Simulation summary

Within r2SCAN+rVV10, MgGa2ZrN4 in R3m, no. 160 is found to have a ΔH_f of -1.10 eV/atom.
TiNb2Sn in P4_2/mmc, no. 131 was studied in DFT (r2SCAN), where its site magnetic moment (max.) equals 0.72 Bohr magnetons, its magnetization equals 0.20 T, its spin polarization ratio at the Fermi energy (absolute value) equals 12 % and its energy by which FM order is favored over the best competing order equals 8 meV per magnetic atom.
Within GW (G₀W₀@r2SCAN), Li3Sc(BO3)2 in P2_1/c, no. 14 is found to have a computed electronic band gap of 8.41 eV.
BaIn2Pb2 in I4/mmm was studied in DFT (r2SCAN), where its net spin moment equals 0.00 Bohr magnetons per atom.
Within DFT (r2SCAN), CsLa2CuTeS3 in Cmcm is found to have a theoretical density of 4.83 g/cc, a formation energy ΔE_cp relative to the most competing phases of 4 meV per atom and an E_coh per atom of 4.79 eV/atom.
Bi2ScO4I in P4/mmm, no. 123 was studied in DFT (r2SCAN), where its ε_static (polaron model input) equals 29.9.
Within DFT (r2SCAN), WIrPt in Pnma, no. 62 is found to have a volume of 15.0 Å³ per atom.
Within an independent-particle absorption spectrum (r2SCAN, shifted to HSE06's gap), Sr7Ge2Te2S7 in Pmn2_1, no. 31 is found to have a high-frequency dielectric constant ε_∞ in the independent-particle approximation of 9.38, an IPA birefringence Δn(0) in the static limit of 0.531, a long-wavelength refractive index (IPA) of 3.06, a polarization-dependent absorption edge shift of 0.17 eV and a computed optical absorption edge minus bandgap of 0.12 eV.
Within r2SCAN+rVV10, Ir3Pt4Cu2 in I4/mmm is found to have a net spin moment of 0.00 Bohr magnetons per atom.
Na5LuW4O16 in C2/m, no. 12 was studied in DFT (r2SCAN), where its volume equals 14.5 Å³ per atom. Measurements on Na5LuW4O16 (I41/a) find a volume of 14.06 Å³/atom (diffraction).
Na2Sb2B2O7 in P-3m1, no. 164 was studied in r2SCAN+rVV10, where its theoretical density equals 4.49 g/cc, its formation energy ΔE_cp relative to the most competing phases equals 52 meV per atom and its E_coh per atom equals 5.14 eV/atom.
Within DD-r2SCANH, Li2Be(CN2)2 in I-42d is found to have an E_g^dir − E_g (DD-r2SCANH) of 0.09 eV.
Within DFT (r2SCAN), PbSi5O12 in C2/m, no. 12 is found to have a ΔH_f of -2.40 eV/atom.
Within DFT (r2SCAN), Rb3TbF6 in P2_1/c, no. 14 is found to have a volume of 20.9 Å³ per atom.
HgZnGeS4 in I-4, no. 82 was studied in DFT (r2SCAN), where its electron density-of-states effective mass equals 0.24 m0, its minimum directional electron effective mass equals 0.24 m0, its electron effective mass in the heaviest direction equals 0.28 m0, its CB to CB+1 separation ΔE at the CBM k-point equals 1.52 eV, its DOS effective mass m_d* for holes equals 2.88 m0 and its hole effective mass in the lightest direction equals 0.70 m0.
Sr3AsCl3 in Pm-3m, no. 221 was studied in hybrid DFT (HSE06), where its volume equals 32.4 Å³ per atom.
Within hybrid DFT (HSE06), orthorhombic K3SbS4 is found to have a computed E_g^dir of 3.40 eV.
Within r2SCAN+rVV10, Ba2CaHg2 in P4/mbm, no. 127 is found to have a volume of 37.7 Å³ per atom.
KBr2Cl in Pnma was studied in r2SCAN+rVV10, where its volume equals 30.0 Å³ per atom.
RaBaCu4As4 in Cmmm, no. 65 (wavelength: 633, thickness: 10) was studied in DFT (PBEsol), where its reflectivity difference ΔR between polarisations at λ = 633 nm equals 28 points.
BiBeF5 in P1 was studied in r2SCAN+rVV10, where its static dielectric constant ε_0 equals 11.0.
Within DFT (r2SCAN), SrGeTeS in Pmn2_1, no. 31 is found to have a theoretical density of 4.75 g/cc and an E_coh per atom of 3.93 eV/atom.
Within DFT (r2SCAN), Cs2Te in Pnma, no. 62 is found to have a smallest direct gap of the r2SCAN band structure underlying the model of 2.56 eV.
kononovite (NaMg(SO4)F) was studied in DFT (r2SCAN), where its ΔH_f equals -2.40 eV/atom.
BiB3O6 in C2/c, no. 15 (without spin polarization) was studied in DFT (r2SCAN), where its volume equals 10.3 Å³ per atom. Measurements on BiB3O6 (C2) find a volume of 11.13 Å³/atom (diffraction).
CaSb2O6 in P6_3/mcm, no. 193 was studied in DFT (r2SCAN), where its computed E_g^dir equals 3.91 eV.
SrOsB4 in Cmmm, no. 65 was studied in a learned potential, quasi-harmonic to first order, on a structure that the potential relaxed and DFT didn't, where its coefficient of linear thermal expansion parallel to c at room temperature (machine learning force field) equals 6.2 10⁻⁶/K.
CuZn2 in I4_1/amd, no. 141 (without spin polarization) was studied in DFT (r2SCAN), where its theoretical density equals 8.35 g/cc, its E_coh per atom equals 2.35 eV/atom and its density of states at the Fermi level equals 0.209 per eV per atom. Experiment gives CuZn2 (danbaite, cubic) a density of 7.36 g/cm³ (calculated from cell, X-ray).
LiYH2O in P4/mbm, no. 127 was studied in hybrid DFT (HSE06), where its computed electronic band gap equals 2.12 eV.
Within DFT (r2SCAN), RbKH2 in R-3m is found to have a volume of 24.8 Å³ per atom.
Within DFT (r2SCAN), LaOs2Ge2 in I4/mmm is found to have a line resistivity at 8 nm linewidth and 300 K (square cross-section, r2SCAN) of 24.0 μΩ·cm.
ThRh3C in Pm-3m was studied in DFT (r2SCAN), where its theoretical density equals 12.02 g/cc, its formation energy ΔE_cp relative to the most competing phases equals 226 meV per atom, its E_coh per atom equals 6.42 eV/atom and its density of states at the Fermi level equals 1.08 per eV per atom.